Formula; Space group; System; Theory; V/N [Å³ per atom]; expt.
EuC2; No. 139; (001)-plane biaxial strain: +3%; HSE12; 20; unstrained EuC2 (C2/c): volume 18.70 Å³/atom (298 K, diffraction)